Calculated properties

Within PBE, Mo [Im-3m] is found to have an average volume per atom of 16 A^3/atom. As measured, Mo (Im-3m) has a volume of 15.57 Å³/atom (diffraction). Within MACE-MPA-0 (machine-learned potential), In2SiGeO7 [Cm] is found to have an average volume per atom of 13 A^3/atom.